Formula; Symmetry; System; Method; Remark; Result; measured
orthorhombic AgC2N3 (silver dicyanamide); #63; -; HSE06+D3(BJ); doubtful; harmonic mean of the directional hole effective masses 1.096 mₑ; -
C6H12N2PdS4; P-1; at 1.5 GPa; HSE06+D3; -; "length of lattice vector a 6.196 Å; lattice parameter b 6.870 Å; c 7.300 Å; mass per unit volume 2.233 g/cc; nearest-neighbor distance averaged over all atoms 1.272 Å; minimum first-shell distance around Pd 2.302 Å"; C6H12N2PdS4 (P-1): a = 6.482, b = 7.034, c = 7.68 Å (295 K, X-ray diffraction, on the paper's own axes)
tetragonal MgZr2Mo; #123; -; PBEsol; -; lowest Γ-point phonon frequency excluding acoustic modes (imaginary reported as negative) 98.68 cm^-1; -
orthorhombic Mo4CuPt2Ni; #38; -; PBEsol; -; computed electronic band gap 0.0 eV; -
orthorhombic PbSnTe2; #25; -; PET-OMat-S (machine-learned potential); -; volume per atom 34 A^3/atom; -
tetragonal Pd7Al; #139; -; HSE06; -; volume per atom 15 A^3/atom; -
monoclinic C5FeO5; #15; 8 GPa; HSE06+D3; -; computed Eg^dir 4.688 eV; -
orthorhombic MnFe2Al3; #65; 8 GPa; PBEsol; -; magnetic moment 0.5 Bohr magnetons per atom; -